* wurtzite MgSe, -2.25% strain along the [1-100] axis, no transverse cell relaxation: DFT (PBEsol) static k value 7.1
* ordered MgSe0.2Te0.8 [#82]: DFT (PBEsol) static k value 7.9
* layered perovskite Sr2TiO4, +3% axial strain in the [110] direction: DFT (PBEsol) static k value 197.0; vs lab value: unstrained Sr2TiO4 (tetragonal Ruddlesden-Popper n=1, I4/mmm): static permittivity = 39.41 (ceramic, Hakki-Coleman dielectric resonator)
* InF3 [R-3c], +0.75% biaxial strain in the (0001) plane: DFT (PBEsol) static k value 6.2
* CaCd2P2 [#164], -2% biaxial strain parallel to (0001): DFT (PBEsol) (remark: doubtful) static k value 20.9
* K2TlBr3 [Immm]: DFT (PBEsol) static k value 9.5
* Sr2Pd2TeSeO12 [#5]: DFT (PBEsol) static k value 10.4
* Cs2KRbS6 [#8]: DFT (PBEsol) static k value 7.5
* AgF2H [#166]: DFT (PBEsol) static k value 7.2
* rhombohedral perovskite KNbO3: DFT (PBEsol) static k value 44.7; vs lab value: KNbO3 (Amm2): static permittivity = 700 (293 K, approximate value)
* Na2CrO4 [#148], -1% biaxial strain parallel to (0001): r2SCAN meta-GGA static k value 5.6
* half-Heusler NbIrGe: DFT (PBEsol) (remark: doubtful) static k value 30.3